First-principles data

We ran r2SCAN-L on Fe$_{2}$Rh$_{3}$Ge in P$\bar{3}$m1 (keeping the Fe$_{2}$Co$_{3}$Ge lattice) and found that its density of states N(E) averaged over approximately E$_{F}$ ± 0.4 eV is 0.782 states/eV per atom, its degree of spin polarisation around E$_{F}$ is -63.44 % and its largest local spin magnetic moment μ$_{spin}$ is 2.864 μB.
When BaSrGa$_{2}$ in P$\bar{1}$ (P$\bar{1}$ atomic arrangement with 67% mixed pairs) is calculated with LDA (remark: doubtful: it includes the strain energy of another functional's geometry), the energy relative to the Cmcm ordering is -3.183 meV per atom.
When Ba$_{2}$YZrO$_{6}$ in C2/m ((010) biaxial strain, ε = +0.75%) is calculated with r2SCAN, the density of states N(E) averaged over approximately E$_{F}$ ± 0.2 eV is 1.009 states/eV per atom, the strain energy is 1.085 meV per atom and the average in-plane stress (tensile positive) is 1.721 GPa.
When C$_{31}$H$_{16}$Br$_{2}$N$_{9}$ in P$\bar{1}$ (at p = 1.5 GPa) is calculated with HSE06+D3(BJ) (remark: doubtful: the cell isn't fully relaxed), the theoretical E$_{g}$^dir is 0.143 eV.
We ran MACE-MPA-0 (machine-learned potential) on La2NiO4 in Cmce (at 10 GPa) and found that its average volume per atom is 12.9 A^3/atom. Experiment gives La2NiO4 (Cmce) at ambient pressure a volume of 13.46 Å³/atom (diffraction).
When polar orthorhombic ZrO$_{2}$ (sheared by +3% between the [010] and [100] axes) is calculated with BLYP, the orientationally averaged effective hole mass (harmonic average) is 2.012 m_0.
We ran PBEsol on Z phase (NbCrN) (uniaxial strain ε = +0.5% along [110]) and found that its average volume per atom is 10.9 A^3/atom. In the lab, unstrained NbCrN (P4/nmm) shows a volume of 11.36 Å³/atom (diffraction).
When Zn$_{2}$HgSe$_{2}$Te in Cm is calculated with QSGW, the theoretical VBM–CBM gap is 1.79 eV.